## monoclinic Cd1 Mg2 O3 in Cm
MACE-MPA-0 (machine-learned potential) results
V/N: 13.6 Å³ per atom

## orthorhombic Al19 Ca6 Cu3 Sn2 in Cmm2, intermediate defect pair
PBEsol results
density of electronic states g(E) within roughly 0.4 eV on either side of the Fermi level: 0.296 states/eV per atom
E_int of the pair (< 0 for attraction): 0.013 eV

## monoclinic InSe
r²SCAN+D4 results
theoretical E_g: 1.40 eV
experimental value: InSe (phase not stated): band gap = 1.2 eV

## orthorhombic Si4 Ta1 Ti3 in Pmmm, Zr at the Ti position (Zr_Ti) (site 2 of 3), on 1 of 12 sublattice sites
r2SCAN results
unit cell dimension a: 3.613 Å
lattice parameter b: 4.412 Å
c-axis lattice parameter: 7.540 Å
doped-site bond distance d_avg, averaged over the 12 nearest neighbours: 2.868 Å
relative change in volume per atom: 1.678 %

## ScIn2AlN4 in P2/m
PBEsol results
unit cell dimension a: 5.468 Å
lattice parameter b: 3.173 Å
c-axis lattice parameter: 5.481 Å
calculated density: 6.622 g/cc
mean nearest-neighbour distance: 2.185 Å
lattice parameter β (conventional cell): 109.4 degrees

## rhombohedral Al2 B1 Ga1 In1 P5 in R3m
PET-MAD-S 1.6 (machine-learned potential) results
VRH shear modulus G: 48.36 GPa
Young's modulus (Voigt–Reuss–Hill average): 121.9 GPa
second-order elastic constant C11: 146.1 GPa
second-order elastic constant C12: 52.41 GPa
second-order elastic constant C13: 42.78 GPa
second-order elastic constant C33: 198.7 GPa

## Te2 W1, two-dimensional (2D) nanosheet
HSE06 results
theoretical E_g: 1.62 eV

## O2 Si1, (0001) slab, ~7 Å thick, outermost O replaced by Se
HSE06@PBE results
theoretical direct band gap: 3.482 eV

## CdZnIn4O8 in F-43m
HSE06 results
theoretical largest spacing between adjacent energy levels near the Fermi level: 2.744 eV
theoretical E_LUMO − E_HOMO: 2.744 eV

## rhombohedral As2 Cd1 Sn1 in R-3m, (11-20) face, 6.0 Å slab
RPBE results
electron work function: 3.99 eV

## ZrO2 in P42/nmc
PBEsol results
V/N: 11.1 Å³ per atom
experimental value: volume = 11.13 Å³/atom (diffraction)

## GeSe, Al substituting for Ge in a sheet, 12.5% Al
PBEsol results
vertical distance between the top and bottom atoms: 2.892 Å
doped-site bond distance d_avg, averaged over the 3 nearest neighbours: 2.551 Å
relative change in area per atom: -2.458 %

## trigonal Se1 Te1 Zn2 in P3m1, (11-20) face, 4.2 Å slab
PBE results
electron affinity (EA): 3.14 eV

## rhombohedral C2 Nb1 Ti1 in R-3m, neutral vacancy on the C sublattice (V_C), 28-atom simulation cell, with respect to the elemental phases
MACE-MPA-0 (machine-learned potential) results
defect formation enthalpy ΔH_f: 0.32 eV

## trigonal Al2 Ga3 In1 N6 in P3m1, Se at the N position (Se_N) (site 5 of 6), on 1 of 18 sublattice sites
PBE+D3(BJ) results
remark: doubtful: it includes the strain energy of another functional's geometry
ΔE_sub: 2.54 eV

## orthorhombic CaMnO3, (100) face, 8.0 Å slab
LDA results
remark: not the ground state
largest atomic spin magnetic moment: 2.918 μB

## rhombohedral F1 N1 Sr2 in R-3m, (11-20) face, 3.8 Å slab
PBE0@PBE results
VBM depth below vacuum: 3.22 eV

## hcp Al in P63/mmc, (10-10) face, 19.7 Å slab
MS2 results
electron work function: 4.02 eV
experimental value: Al (phase not stated): work function = 4.2 eV (value at 0 K)

## Y2ScAlN4 in R3m, (11-20) surface, 4.9 Å film
PBE results
VBM depth below vacuum: 3.30 eV

## rhombohedral As1 In5 P4 in R3m, (11-20) face, 6.4 Å slab
AM05 results
remark: doubtful: it includes the strain energy of another functional's geometry
E_surf: 0.64 J/m2

## hexagonal Hf1 N2 Ta1 in P-6m2
PET-OMat-S (machine-learned potential) results
V/N: 11.1 Å³ per atom

## rhombohedral Co1 Fe1 Ni1 Pt1 in R3m
PBEsol results
density of electronic states g(E) within roughly 0.4 eV on either side of the Fermi level: 1.078 states/eV per atom
spin polarization ratio near the Fermi energy: -66.96 %
largest atomic spin magnetic moment: 2.805 μB

## monoclinic Ge1 N4 Si2 in Pm, neutral vacancy on the Si sublattice (V_Si) (site 2 of 4), 42-atom supercell
r2SCAN results
net spin magnetisation per cell: 4 μB
largest atomic spin magnetic moment: 0.677 μB

## orthorhombic Al2 In1 Mg1 Si2 in Pmn21, (100) face, 7.9 Å slab
LDA results
theoretical E_g: 0.00 eV